crystal & symmetry & system & theory & energy of formation [eV per atom] & measured \\
\hline
GaMg$_{2}$O$_{6}$Sb & R3 & - & r²SCAN & -2.29 & - \\
AlHo$_{3}$N & Pm$\bar{3}$m & - & r²SCAN & -1.09 & - \\
CrGaV$_{6}$ & Pm$\bar{3}$ & - & r²SCAN & -0.11 & - \\
La2TaN3 & Immm & - & r²SCAN & -1.52 & - \\
CTa$_{3}$ & R$\bar{3}$m & - & PBEsol & -0.40 & - \\
Ca$_{8}$CrGe$_{7}$O$_{24}$ & P$\bar{1}$ & - & r²SCANh & -2.50 & - \\
Pd2Sb & Cmc21 & - & PBEsol & -0.47 & - \\
AsBiHg & R3m & no spin & r²SCAN+rVV10 & 0.07 & - \\
ordered CaZr$_{0.5}$Ti$_{0.5}$SiO$_{5}$ & P$\bar{1}$ & - & HSE06 & -3.23 & - \\
Bi$_{2}$Sb$_{2}$Te$_{3}$ & R$\bar{3}$m & - & r²SCAN+rVV10 & -0.10 & - \\
Fe$_{3}$Li$_{4}$Ni$_{3}$O$_{16}$Sn$_{2}$ & Cm & - & r²SCAN+U & -1.61 & - \\
As$_{3}$Sb$_{4}$Se & Pm & - & r²SCAN+rVV10 & 0.01 & - \\
O$_{7}$TiV$_{2}$ & Pa$\bar{3}$ & - & r²SCAN+U & -2.61 & - \\
CNbTi & P3m1 & no spin & r²SCAN & -0.62 & - \\
Li$_{3}$Tl & Fm$\bar{3}$m & - & r²SCAN & -0.26 & - \\
Mo$_{3}$NNi$_{3}$ & Fd$\bar{3}$m & - & r²SCAN+rVV10 & -0.22 & - \\
Ca5Ga2Bi6 & Pbam & - & r²SCAN+rVV10 & -0.75 & - \\
As$_{7}$In$_{8}$NiS$_{32}$ & C2 & - & r²SCAN+rVV10 & -0.27 & - \\
In$_{3}$Ni$_{2}$ & P$\bar{3}$m1 & - & r²SCAN+rVV10 & -0.23 & formation enthalpy -104 kJ/mol, or -0.215 eV per atom (at 298 K) \\
As$_{2}$Cs$_{2}$O$_{8}$Ti & Pnma & - & r²SCAN & -2.06 & - \\
ordered Sb$_{2}$Se$_{2.625}$S$_{0.375}$ & P$\bar{1}$ & - & HSE06+D3 & -0.28 & - \\
KNbNd$_{2}$O$_{6}$ & C2/m & - & r²SCAN & -3.25 & - \\
Al$_{31}$N$_{32}$Sb & P$\bar{4}$3m & - & r²SCAN & -1.49 & - \\
Cu$_{2}$GeHgS$_{3}$Te & Cm & - & r²SCAN+rVV10 & -0.29 & - \\
Ba24TiSn7O40 & I-4m2 & - & HSE06 & -2.42 & - \\
L11 PtCu & R-3m & - & r²SCAN & -0.18 & - \\
BSc$_{2}$ & R$\bar{3}$m & - & r²SCAN & -0.10 & - \\
Pd$_{2}$SiY & Pnma & - & r²SCAN & -1.00 & - \\
Cu$_{2}$InSe$_{3}$ & Cc & - & r²SCAN+rVV10 & -0.43 & - \\
Sr3Ge2N2 & P21/m & - & r²SCAN & -0.81 & - \\
Ba$_{7}$O$_{88}$Ta$_{32}$Zn & P312 & - & r²SCAN & -3.15 & - \\
KLaS$_{2}$ & R$\bar{3}$m & - & HSE06 & -2.11 & - \\